First-principles data

Ba2TiTa2O6(BO3)2 (R-3, #148) / r2SCANh / static dielectric constant ε_0 16
Fe5NbO10 (P-1) / r2SCAN+U, with HSE06's ε∞ / static dielectric constant ε_0 35
ordered Cd0.5Zn0.5P2 (Pc, #7) / HSEsol / static dielectric constant ε_0 10
vanadium dioxyfluoride (VO2F) (Cc, #9) / r2SCAN+U / static dielectric constant ε_0 31
Cu2SiF8 (C2/m) / r2SCAN+U+rVV10, with HSE06's ε∞ / static dielectric constant ε_0 5
CaMgZn2O4 (Pmn21) / r2SCAN / static dielectric constant ε_0 8
sodium metavanadate (NaVO3) (R3c, #161) / r2SCAN / static dielectric constant ε_0 16 [experimental value: NaVO3 (α, C2/c): static permittivity 17 (single crystal, along Z)]
CuMgTiO4 (Imma) / r2SCAN+U, with HSE06's ε∞ / static dielectric constant ε_0 81
trirutile cobalt tantalate / r2SCAN+U, with HSE06's ε∞ / static dielectric constant ε_0 31 [experimental value: static permittivity 29 (microwave dielectric measurement)]
MnTiGeO5 (Pnma, #62) / r2SCAN+U, with HSE06's ε∞ / static dielectric constant ε_0 12
Hg3MoO4 (P2/c, #13) / r2SCAN+rVV10 / static dielectric constant ε_0 19
strontium metatantalate (SrTa2O6) (P-31m, #162) / r2SCAN / static dielectric constant ε_0 17 [experimental value: SrTa2O6 (phase not stated): static permittivity 110]